[HSEsol] Nb₂BiTaLi₄O₁₂ in #146: calculated electronic band gap = 3.33 eV
[DFT-LDA] K₆SO₅ in #157: calculated electronic band gap = 1.76 eV
[HSEsol] Al₃Ga₂In₃N₈ in #8: calculated electronic band gap = 2.06 eV
[PBE0] ordered In₀.₅Ga₀.₅N in #115: calculated electronic band gap = 1.94 eV [expt.: In0.5Ga0.5N (alloy, wurtzite, P63mc): band gap 1.75 eV (film, 295 K, optical absorption)]
[r2SCAN+D3(BJ)] Li₂ClF in #123: calculated electronic band gap = 7.36 eV
[GGA-PBEsol] GeSi₅(100) surface in #44, H-capped slab of thickness 5.8 Å: calculated electronic band gap = 1.46 eV
[HSE06@PBE] rutile MgF₂ in #136: calculated electronic band gap = 9.46 eV [expt.: band gap 12.2 eV]
[HSE06@PBE] In₄Te₂SeS in #6, free-standing 2D crystal, 2-layer stack: calculated electronic band gap = 1.28 eV
[GGA-PBEsol] HfSiO(100) surface in #129, 8.2 Å thick film: calculated electronic band gap = 0.00 eV
[r²SCAN] CrTi₂N₃(001) surface in #71, 8.8 Å thick film: calculated electronic band gap = 0.00 eV
[GGA-PBEsol] ScGaN2 in P3m1, (11-20) surface, 5.1 Å film: calculated electronic band gap = 1.52 eV
[PBEsol+D3(BJ)] Mg2ZnO3 in P21/m, (100) surface, 15.3 Å film: calculated electronic band gap = 0.00 eV
[DFT-LDA] ScInN2 in Pmmn: calculated electronic band gap = 1.67 eV
[PBE+D3(BJ)] SnSiO4 in I41md: calculated electronic band gap = 2.06 eV
[rev-vdW-DF2] InScSe3 in P63/mmc (remark: doubtful: the gap is so narrow that the bands may be crossed or inverted): calculated electronic band gap = 0.12 eV
[optB86b-vdW] Al₃Cu₂Ni in #164: calculated electronic band gap = 0.00 eV
[rev-vdW-DF2] Ti3CN2 in Cmmm: calculated electronic band gap = 0.00 eV
[HSE] NbS₂Br₂ in #12: calculated electronic band gap = 2.31 eV
[r²SCAN] NiPS₃ in #12, free-standing 2D crystal, 2-layer stack (remark: not the ground state): calculated electronic band gap = 0.74 eV [expt.: NiPS3 (C2/m): optical gap 1.42 eV (nanostructure, 17 layers, absorbance onset)]
[B3LYP] ordered AlAs₀.₇₅P₀.₂₅ in #215: calculated electronic band gap = 2.73 eV
[HSE] InAl2GaAs2Sb2 in Pm: calculated electronic band gap = 0.81 eV
[r²SCAN] rutile GeO₂(110) surface, 15.6 Å thick film: calculated electronic band gap = 2.20 eV [expt.: bulk GeO2 (rutile, P42/mnm): band gap 4.68 eV (10 K, optical absorption)]
[PBE+D3] Al₄GeO₈ in #12: calculated electronic band gap = 3.93 eV
[GGA-PBEsol] SnMgAs₂(112̄0) surface in #160, 6.4 Å thick film: calculated electronic band gap = 0.00 eV
[r²SCAN] rhombohedral BiAlO3 in R3c: calculated electronic band gap = 3.33 eV
[DFT-LDA] SnCuAg(100) surface in #139, 8.2 Å thick film: calculated electronic band gap = 0.00 eV
[GGA-PBE] anatase-type ZrO₂(110) surface in #141, 5.7 Å thick film: calculated electronic band gap = 3.98 eV [expt.: bulk ZrO2 (phase not stated): band gap 5.8 eV (indirect)]
[DFT-LDA] SnTiSe₄ in #10, free-standing 2D crystal, 2-layer stack: calculated electronic band gap = 0.00 eV
[PW91] chalcopyrite CuGaSe2 in I-42d, (110) surface, 5.9 Å film: calculated electronic band gap = 0.71 eV [expt.: bulk CuGaSe2 (chalcopyrite, I-42d): band gap 1.7 eV (direct)]
[LAK] B3 AlAs(110) surface, 22.3 Å thick film: calculated electronic band gap = 1.59 eV [expt.: bulk AlAs (zinc blende, F-43m): band gap 2.2 eV (300 K)]
[HSE] HfSnC2 in Cm: calculated electronic band gap = 2.64 eV
[GGA-PBE] NbHfO₄(001) surface in #88, 7.8 Å thick film: calculated electronic band gap = 0.00 eV